Computed values

We ran DFT-PBEsol on La$_{4}$Y$_{2}$O$_{9}$ (space group C2/m) (at 5 GPa) and found that its average electron effective mass is 1.17 m₀. We ran PET-MAD-S 1.6 (machine-learned potential) on Ga$_{5}$AlSb$_{6}$ (space group C222) (-3% equibiaxial strain in (001)) and found that its E(ε) − E(0) is 12.58 meV per atom and its average in-plane stress (tensile positive) is -2.475 GPa. When NiCu (space group Cmmm) is calculated with DFT-PBEsol, the ⟨v$_{F}$⟩ is 3.086 10⁵ m/s. When KOsCa$_{2}$O$_{6}$ (space group Fm-3m) is calculated with rVV10, the calculated E$_{gap}$ is 0.00 eV. When face-centered cubic Ru is calculated with GFN1-xTB (tight binding), the polycrystalline longitudinal elastic wave velocity v$_{l}$ is 5.898 km/s, the transverse elastic wave velocity in the polycrystal is 3.552 km/s and the θ$_{D}$ from elastic constants is 484.7 K. In experiments on Ru (P63/mmc), the transverse speed of sound is 3.93 km/s (single crystal, 295 K). In experiments on Ru (hcp, P63/mmc), the longitudinal speed of sound is 6530 m/s (293 K). In experiments on Ru (hexagonal, P63/mmc), the Debye temperature is 600 K. When HfO2 (space group P42/nmc) is calculated with DFT-PBEsol (remark: doubtful), the Hill-averaged Poisson ratio is 0.345. When HfO2 (phase not stated) is measured, the Poisson's ratio is 0.2. When VPtTe$_{4}$ (space group P2/m) (at 4 GPa) is calculated with DFT-PBE, the magnetic moment is 0.28 Bohr magnetons per atom. When Hf2Ta (space group P-3m1) is calculated with DFT (LDA), the electronic DOS in a window of about ±0.2 eV centered on the Fermi energy is 1.401 states/eV per atom. We ran DFT-PBEsol on Cr$_{2}$Te$_{3}$ (space group R-3) (+0.5% equibiaxial strain in (11-20)) and found that its electronic DOS in a window of about ±0.2 eV centered on the Fermi energy is 0.329 states/eV per atom, its electron spin polarization in an energy window around E$_{F}$ is 74.45 %, its largest local spin magnetic moment μ$_{spin}$ is 2.998 μB, its E(ε) − E(0) is 0.317 meV per atom and its average in-plane stress (tensile positive) is 0.449 GPa. As measured, unstrained Cr2Te3 (trigonal, Cr-deficient NiAs-type, P-31c) has an ordered moment of 2.6 μB (for Cr, neutron diffraction). When Cd$_{4}$SSe$_{2}$Te (space group P3m1) is calculated with PET-OMat-S (machine-learned potential), the G$_{VRH}$ is 15.49 GPa, the polycrystalline Young's modulus (Hill) is 41.52 GPa, the stiffness matrix element C11 is 64.54 GPa, the stiffness matrix element C12 is 34.66 GPa, the stiffness matrix element C13 is 29.31 GPa and the stiffness matrix element C33 is 73.67 GPa. When hcp Fe (space group P63/mmc) (+1.5% uniaxial strain along [11-20]) is calculated with DFT-PBEsol (remark: doubtful), the electronic DOS in a window of about ±0.2 eV centered on the Fermi energy is 1.253 states/eV per atom and the ⟨v$_{F}$⟩ is 3.595 10⁵ m/s. We ran AM05 on GaH$_{2}$F (space group P4/mmm) and found that its min. optical phonon freq. at Γ (imag. as negative) is 99.40 1/cm. We ran DFT-PBEsol on ZnV2O6 (space group C2) (remark: doubtful) and found that its hole conductivity effective mass (directional harmonic mean) is 2.568 m₀. When Sr2BiTaO6 (space group Amm2) (+1.5% shear strain between [001] and [100]) is calculated with DFT (LDA), the E(ε) − E(0) is 0.159 meV per atom and the shear stress is 0.139 GPa. When In2GaAlN4 (space group Cm) is calculated with DFT (LDA), the calculated E$_{gap}$ is 0.76 eV. When InGa3N4 (space group Cm) is calculated with DFT (LDA), the hole conductivity effective mass (directional harmonic mean) is 0.307 m₀. We ran DFT-PBE on Sb$_{4}$O$_{5}$S$_{5}$ (space group P-1) and found that its formation energy per atom is -0.25 eV atom⁻¹. When FeCoB2 (space group P21/m) is calculated with WC, the magnetic moment is 0.00 Bohr magnetons per atom. We ran DFT-PBE on Ba2TiTaO6 (space group P4/mmm) (-1% biaxial strain in the (100) plane) and found that its atomic volume is 13.3 Å³/atom. We ran BLYP on MgSn$_{5}$O$_{6}$ (space group P3m1) and found that its hole conductivity effective mass (directional harmonic mean) is 2.806 m₀. When GaTiO$_{3}$ (space group R-3) is calculated with DFT-PBEsol, the atomic volume is 10.1 Å³/atom. We ran DFT-PBEsol on PtNiSi2 (space group Pmn21) (+1% uniaxial strain along [010], other dimensions held) and found that its calculated E$_{gap}$ is 0.00 eV. We ran MACE-MPA-0 (machine-learned potential) on CoCdZn$_{2}$O$_{4}$ (space group Pm) (remark: without LO-TO splitting) and found that its highest phonon wavenumber at q = 0 (without LO–TO splitting) is 500 1/cm. We ran DFT-PBEsol on La$_{4}$Ni$_{3}$O$_{10}$ (space group I4/mmm) (+0.8% equibiaxial strain in (001)) (remark: doubtful) and found that its magnetic moment is 0.04 Bohr magnetons per atom. When GeZrO4 (space group Cmmm) is calculated with SevenNet-l3i5 (machine-learned potential), the B$_{0}$ is 204 GPa. Measurements on GeZrO4 (I41/a) find a bulk modulus of 238 GPa. When high quartz (SiO$_{2}$) is calculated with PET-MAD-S 1.6 (machine-learned potential), the structural energy difference relative to the C2/c form is -3.56 meV per atom. We ran DFT-PBE on NbP (space group I4$_{1}$md) (-0.8% [110] uniaxial strain) and found that its calculated E$_{gap}$ is 0.00 eV. Experimentally, unstrained NbP (non-centrosymmetric tetragonal, I41md) has a band gap of 0 eV (metallic, no gap). When Ca$_{2}$Cr$_{6}$P$_{5}$ (space group I4/mmm) is calculated with DFT-PBE, the unit-cell parameter a is 3.920 Å and the c-axis lattice parameter is 26.14 Å. When TiMoN$_{2}$ (space group Cc) (-0.75% equibiaxial strain in (100)) is calculated with DFT-r2SCAN, the longest N–neighbour distance in the first coordination sphere is 2.213 Å and the strain perpendicular to the (100) plane is 0.820 %. When Mg$_{10}$CdPb (space group P-62m) is calculated with LDA (VWN), the electronic DOS in a window of about ±0.4 eV centered on the Fermi energy is 0.392 states/eV per atom. When Al4PAs3 (space group Pmm2) (-2.4% biaxial strain in the (001) plane, other dimensions held) is calculated with DFT-PBEsol, the average electron effective mass is 0.29 m₀. We ran PBE+D4 on MgZn$_{3}$O$_{4}$ (space group P-43m) (+1.5% [001] uniaxial strain) and found that its calculated E$_{gap}$ is 1.22 eV. Experimentally, Mg0.25Zn0.75O (alloy, wurtzite, P63mc) has a band gap of 3.8 eV (film, 300 K, optical absorption).